At the PET-OMat-S (machine-learned potential) level, Rh2Ta in #194 shows a mean atomic volume of 15 Å^3/atom.

According to HSE12, Ga3InPSb3 in #156 (+2% [0001] uniaxial strain) has a mean atomic volume of 28 Å^3/atom.

According to r2SCAN+rVV10, W2STe2Se in Cm has a mean atomic volume of 22 Å^3/atom.

Experimentally, unstrained SnO2 (P42/mnm) has a volume of 11.92 Å³/atom (diffraction). At the PET-OMAD-S (machine-learned potential) level, rutile SnO2 in #136 (+2.4% (110) biaxial strain) shows a mean atomic volume of 13 Å^3/atom.

As measured, unstrained TiO2 (I41/amd) has a volume of 11.37 Å³/atom (298 K, diffraction). At the GFN1-xTB (tight binding) level, anatase TiO2 in I41/amd (-1.6% biaxial strain in the (001) plane) shows a mean atomic volume of 10 Å^3/atom.

At the r2SCAN meta-GGA level, ZnSnS2 in #156 shows a mean atomic volume of 23 Å^3/atom.

At the DFT (PBEsol) level, GaIn3SbAs3 in #160 shows a mean atomic volume of 28 Å^3/atom.

According to DFT (PBEsol), ZnScRbCl6 in #149 has a mean atomic volume of 29 Å^3/atom.

At the DFT (PBEsol) level, NbW3 in Immm (at 6 GPa) shows a mean atomic volume of 16 Å^3/atom.

According to r2SCAN+SOC, V3Ta2MoC6 in P4mm has a mean atomic volume of 10 Å^3/atom.

At the PET-OMAD-S (machine-learned potential) level, Ta2W5 in R-3m shows a mean atomic volume of 16 Å^3/atom.

According to HSE06 hybrid DFT, BaSr2Pb3Se4S2 in C2 has a mean atomic volume of 30 Å^3/atom.

According to GAM, Al2In4PSb5 in #156 has a mean atomic volume of 34 Å^3/atom.

At the DFT (PBEsol) level, TaTiBa2O6 in #123 shows a mean atomic volume of 13 Å^3/atom.

In experiments on unstrained Sc2Si2O7 (C2/m), the volume is 11.47 Å³/atom (diffraction). According to r2SCAN+D3(BJ)-ATM, pyrochlore Sc2Si2O7 in Fd-3m (-2% biaxial strain in the (111) plane) has a mean atomic volume of 9 Å^3/atom.

At the HSE06 hybrid DFT level, Zn2Pd2MgBa in #164 shows a mean atomic volume of 22 Å^3/atom.

Experiment gives NiTiSb (F-43m) a volume of 16.92 Å³/atom (diffraction). According to r2SCAN meta-GGA, NiTiSb in #129 has a mean atomic volume of 17 Å^3/atom.

At the HISS+SOC level, Na2NiSnTe4 in I-4 shows a mean atomic volume of 31 Å^3/atom.

At the r2SCAN+SOC level, CsKAuAs in Ama2 shows a mean atomic volume of 34 Å^3/atom.

At the DFT-LDA level, Zr2N in #136 shows a mean atomic volume of 15 Å^3/atom.

At the r2SCAN meta-GGA level, SnGe4 in #160 shows a mean atomic volume of 25 Å^3/atom.

According to r2SCAN+rVV10, Pd3Li2O4 in #71 has a mean atomic volume of 11 Å^3/atom.

Measurements on HgCu2GeS4 (I-42m) find a volume of 19.84 Å³/atom (diffraction). At the DFT-LDA level, stannite HgCu2GeS4 in #121 shows a mean atomic volume of 19 Å^3/atom.

At the DFT (PBEsol) level, V2SiSb3 in #115 shows a mean atomic volume of 18 Å^3/atom.

According to r2SCAN meta-GGA, AgSrSCl in #129 has a mean atomic volume of 23 Å^3/atom.

At the DFT (PBEsol) level, YLa3P4 in #221 shows a mean atomic volume of 26 Å^3/atom.

At the r2SCAN+D4 level, AuCs5SOSe in #99 shows a mean atomic volume of 44 Å^3/atom.

According to DFT (PBEsol), Pd2NiFeP2 in #115 has a mean atomic volume of 12 Å^3/atom.

According to BEEF-vdW, ScTeSe in #1 has a mean atomic volume of 25 Å^3/atom.

When unstrained BaCu2GeS4 (P31) is measured, the volume is 21.65 Å³/atom (diffraction). According to r2SCAN meta-GGA, BaCu2GeS4 in P3121 (+0.8% biaxial strain in the (0001) plane) has a mean atomic volume of 22 Å^3/atom.

According to r2SCAN meta-GGA, MgAl3 in Pm-3m has a mean atomic volume of 17 Å^3/atom.

According to DFT (PBEsol), ZnCdSi2As4 in #82 (+2% (100) biaxial strain) has a mean atomic volume of 23 Å^3/atom.